| crystal | symmetry | case | functional | remark | result | observed |
|---|---|---|---|---|---|---|
| CdHg$_5$S$_6$ | #1 | $\mathrm{Bi_{Cd}}$, 1 of 4 replaced | HSE06+D3(BJ) | - | calculated largest eigenvalue gap in the neighborhood of the Fermi level 1.916 eV; calculated HOMO-LUMO energy gap ΔE$_{HL}$ 0.000 eV | - |
| Mg$_2$YAu$_2$ | #139 | (100) slab, slab thickness = 6.1 Å | r²SCAN | - | electronic density of states near the Fermi level (within about 0.2 eV) 0.594 states/eV per atom | - |
| lithium manganese dioxide (LiMnO$_2$) | #70 | $\mathrm{Ag_{Li}}$, 1 of 8 replaced | r2SCAN+rVV10 | - | net spin magnetic moment per cell 0.000 μB; largest on-site spin moment 3.413 μB | - |
| Hf$_3$Ge$_2$ | #127 | $\mathrm{Ru_{Hf}}$ (6-fold site), 1 of 18 replaced | r2SCAN+D3(BJ)-ATM | - | energy of substitution 1.71 eV | - |
| IrRh$_2$Pt | #166 | (11-20) slab, slab thickness = 4.1 Å | HSE12s | - | vacuum work function 4.50 eV | - |
| Cr | Pm-3n | (001) surface, 12.9 Å film | GGA-PBEsol | - | electronic density of states near the Fermi level (within about 0.2 eV) 1.072 states/eV per atom | - |
| GeGaSbSe | #156 | 2D form, 1 layer thick | rVV10 | doubtful | ionization energy 5.18 eV | - |
| Ti2V2GaS8 | Imm2 | (110) surface, 9.7 Å film | GGA-PBEsol | - | total magnetic moment per atom 0.06 μB/atom | - |
| UOs$_3$B$_2$ | #191 | $\mathrm{Ir_{Os}}$, x_Ir = 11.1% | GGA-PBEsol | - | cell parameter a 5.524 Å; unit-cell edge length c 2.941 Å; average distance from the dopant site to its 4 nearest neighbors 2.175 Å; ΔV$_{atom}$/V$_{atom}$ 0.129 % | - |
| ZnAs4 | P21/c | - | BEEF-vdW | doubtful: this method may have relaxed the cell to another structure than the given one | atomic volume 23.8 Å³ per atom | - |
| AuGaSe$_2$ | #121 | - | PET-OMAD-S (machine-learned potential) | without LO-TO splitting | highest-frequency Γ mode without LO–TO splitting 250 cm⁻¹ | - |
| ordered Si$_{0.25}$Ge$_{0.75}$S | #5 | - | SevenNet-l3i5 (machine-learned potential) | doubtful: it includes the strain energy of another functional's geometry | ΔE$_{mix}$ vs. Imma SiS and Imma GeS 4.209 meV/atom | - |
| Sc$_3$AuGa$_2$ | #123 | (110) slab, slab thickness = 7.2 Å | SOGGA | doubtful | electronic density of states near the Fermi level (within about 0.2 eV) 0.905 states/eV per atom | - |
| Sn2Ge7Si3 | Cm | Al substituting for Sn (next to 3 Ge and 1 Si), 1 in 6 | r²SCAN | - | energy of substitution -0.32 eV | - |
| TaNb$_2$W$_8$ | #12 | (001) slab, slab thickness = 13.7 Å | HSE | - | vacuum work function 3.80 eV | - |
| ilmenite-type zinc metasilicate | - | (11-20) slab, slab thickness = 7.1 Å | HISS | - | calculated electronic band gap 5.71 eV | - |
| 1T-HfSe2 | P-3m1 | I substituting for Se, 1 in 18 | HSE06+D3(BJ) | - | calculated largest eigenvalue gap in the neighborhood of the Fermi level 1.204 eV; calculated HOMO-LUMO energy gap ΔE$_{HL}$ 0.000 eV | undoped HfSe2 (P-3m1): band gap 1.0 eV (295 K, scanning tunnelling spectroscopy) |
| Ti$_2$PtNiGe$_2$ | #115 | $\mathrm{Si_{Ge}}$, 1 of 8 replaced | PET-OMat-S (machine-learned potential) | - | energy of substitution -0.23 eV | - |
| BaGa$_2$Ge$_2$ | #63 | - | GGA-PBEsol | without LO-TO splitting | highest-frequency Γ mode without LO–TO splitting 247 cm⁻¹ | - |
| Sr2PdZn | R3m | (11-20) surface, 8.8 Å film | SevenNet-0 (machine-learned potential) | - | surface formation energy 0.41 J m-2 | - |
| KTlAu$_2$Te$_2$ | #164 | (11-20) slab, slab thickness = 11.6 Å | MS0 | doubtful: it includes the strain energy of another functional's geometry | surface formation energy 0.28 J m-2 | - |
| Sr$_2$ZnPBi | #11 | (010) slab, slab thickness = 6.7 Å | SevenNet-0+D3(BJ) (machine-learned potential) | - | surface formation energy 0.83 J m-2 | - |
| PbBiSbO$_6$ | #149 | - | MACE-MPA-0 (machine-learned potential) | - | atomic volume 16.1 Å³ per atom | - |
| wolframite-type indium orthoniobate | - | $\mathrm{La_{Nb}}$, 1 of 4 replaced | HSE | doubtful: it includes the strain energy of another functional's geometry | energy of substitution 5.44 eV | - |
| PtZn$_7$ | #225 | $\mathrm{C_{i}}^{0}$, 32-site supercell, μ_Zn at the Zn-rich limit | GGA-PBEsol | - | E$_f$ 3.08 eV | - |
| InRhF$_6$ | #148 | $\mathrm{Mn_{Rh}}$, 1 of 4 replaced | WC | - | largest on-site spin moment 3.608 μB | - |
| ZrV$_2$B$_2$ | #139 | (100) slab, slab thickness = 6.8 Å | GGA-PBEsol | - | calculated electronic band gap 0.00 eV | - |
| Nb$_3$Ge$_2$ | #127 | (100) slab, slab thickness = 3.4 Å | r²SCAN | - | surface formation energy 2.38 J m-2 | - |
| Cd3Zn4Se7 | R3 | Hg substituting for Cd, 1 in 6 | r²SCAN | - | energy of substitution 1.03 eV | - |
| La$_2$Sb | #62 | - | vdW-DF3-opt2 | doubtful: it includes the strain energy of another functional's geometry | formation enthalpy -0.85 eV atom⁻¹ | La2Sb (I4/mmm): formation enthalpy -293.8 kJ/mol (300 K, direct-reaction isoperibol calorimetry) |
| LaCo$_2$ | #191 | (11-20) slab, slab thickness = 5.8 Å | HSE | doubtful: the cells may be in different spin or electronic states, so their differences needn't come from the stated change | electronic density of states near the Fermi level (within about 0.2 eV) 0.264 states/eV per atom; spin polarisation near the Fermi level -1.43 %; largest on-site spin moment 1.974 μB | - |
| Ca2PbBr6 | P-31m | - | GGA-PBEsol | doubtful | m$_e$* 0.69 m0 | - |